Computed values

[G₀W₀@r2SCAN] Pr2Te4O11 in C2/c, on the r2SCAN structure (remark: 4f levels left out): calculated Eg^dir = 5.55 eV
[MS2] orthorhombic Cr7C3: Cr spin magnetic moment ms = 0.53 μ_B
[DFT (r2SCAN)] YGG (Y3Ga5O12): V/N = 12 Å3/atom; vs observed: volume 11.55 Å³/atom (diffraction)
[PBE+U] MoOCl2 in C2/m: E_form = -1.5 eV per atom; vs observed: formation enthalpy -126 kcal/mol (298 K)
[BLYP] SrGa2S4 in Fddd: a-axis length = 12.588 Å, lattice constant b = 21.184 Å, c = 21.693 Å; vs observed: a = 12.222, b = 20.501, c = 20.843 Å (orthorhombic layered, single crystal, 293 K, Fddd setting, single-crystal XRD, on the paper's own axes)
[optB88-vdW] Tl2TeI6 in P2_1/c: V/N = 41 Å3/atom; vs observed: volume 40.12 Å³/atom (diffraction)
[DFT-PBE] Sc2Al in P6_3/mmc: V/N = 21 Å3/atom
[r2SCANh] L21 Co2MnGe: Co spin magnetic moment ms = 1.06 μ_B, Mn spin magnetic moment ms = 3.38 μ_B; vs observed: ordered moment 0.75 μB (for Co, spin moment, neutron scattering), ordered moment 3.25 μB (for Mn, XMCD)
[r2SCAN+D3] 1T-HfTe2 in P-3m1: E_form = -1.0 eV per atom
[DFT (r2SCAN)] Ba6SbB3S12 in P2_1/c: E_form = -1.6 eV per atom
[rev-vdW-DF2] orthorhombic V2C: a-axis length = 4.520 Å, lattice constant b = 5.719 Å, c = 5.009 Å; vs observed: a = 4.57, b = 5.742, c = 5.026 Å (diffraction, on the paper's own axes)
[PBE, Reuss's bound, as under hydrostatic pressure] rhombohedral Sb2Te3 in R-3m: K0 = 11 GPa; vs observed: bulk modulus 44.8 GPa (single crystal)
[r2SCAN0] α-MgH2 in P4_2/mnm, on the r2SCAN structure: calculated Eg^dir = 6.96 eV
[HSE06 with spin-orbit coupling] iodargyrite (AgI), on the r2SCAN+rVV10 structure: calculated Eg^dir = 2.25 eV; vs observed: band gap 2.8 eV
[PET-MAD, harmonic, on a structure that the potential relaxed and DFT didn't] rock-salt LiH: TO phonon wavenumber at the Brillouin zone centre = 605 cm-1; vs observed: zone-centre TO phonon 590 cm⁻¹ (6Li isotope, infrared reflectivity)
[HSE06 with spin-orbit coupling] m-GaTe, on the r2SCAN+rVV10 structure: calculated band gap = 1.6 eV; vs observed: band gap 1.66 eV (monoclinic layered, photoluminescence)
[hybrid DFT (HSE06)] β-GaS (remark: of the electrons alone, at long wavelengths): refraction index = 2.23, birefringence Δn = 0.512; vs observed: refractive index 2.715 (at 633 nm)
[revPBE+D3] YNiAl2 in Cmcm: a-axis length = 4.020 Å, lattice constant b = 10.008 Å, c = 6.759 Å
[optB86b-vdW] Cs2In2(Te4O10)(TeO3)2 in P-1: calculated band gap = 3.0 eV
[vdW-DF2] L21 Co2FeSi: Co spin magnetic moment ms = 1.37 μ_B, Fe spin magnetic moment ms = 2.78 μ_B; vs observed: ordered moment 1.2 μB (L2_1 full Heusler, for Co, 300 K, XMCD at L2), ordered moment 2.6 μB (L2_1 full Heusler, for Fe, 300 K, XMCD at L2)
[HSEsol] HoMnO3 in P63cm: a-axis length = 6.037 Å, c = 11.291 Å; vs observed: a = 6.136, c = 11.42 Å (hexagonal, LuMnO3 type, 298 K, cooled from 1100 °C, X-ray diffraction)
[r2SCAN0] K3Nb2AsSe11 in Cc, on the r2SCAN+rVV10 structure: calculated Eg^dir = 2.82 eV
[BEEF-vdW] RbSb in P2_12_12_1: E_form = -0.5 eV per atom; vs observed: formation enthalpy -100 kJ/mol (298.15 K, National Bureau of Standards selected value)
[r2SCAN+D4] ferroelectric LiNbO3 in R3c: K0 = 120 GPa; vs observed: bulk modulus 112 GPa
[DFT-PBEsol] perite (PbBiO2Cl): E_form = -1.3 eV per atom
[vdW-DF2] orthorhombic SrPbO3 in Pnma: a-axis length = 6.244 Å, lattice constant b = 8.627 Å, c = 6.060 Å; vs observed: a = 5.951 Å (powder X-ray diffraction, on the paper's own axes)
[DFT (r2SCAN)] CsCuZrS3 in Cmcm: V/N = 24 Å3/atom
[rVV10] cubic perovskite BaIrO3: magnetic moment = 0.0 μB per atom; vs observed: BaIrO3 (9R, C2/m): saturation moment per atom 0.006 μB (single crystal, weak ferromagnetism, approximate, below Tc)
[revTPSS] CdCl2-type CoCl2 in R-3m (remark: it relaxed far from the starting structure): a-axis length = 3.545 Å, c = 21.382 Å; vs observed: a = 3.544 Å (CdCl2 type)
[vdW-DF3-opt2] B2 ScIr in Pm-3m: a-axis length = 3.204 Å; vs observed: a = 3.205 Å (CsCl type)
[PET-OMat (a learned potential that was trained on PBE), at its own relaxed structure and not DFT's] beta-Ge3N4 in P63/m: E_form = 0.0 eV per atom; vs observed: Ge3N4 (phase not stated): formation enthalpy -68.2 kJ/mol (298 K)
[DFT (r2SCAN)] wurtzstannite Cu2CdGeS4: E_form = -0.5 eV per atom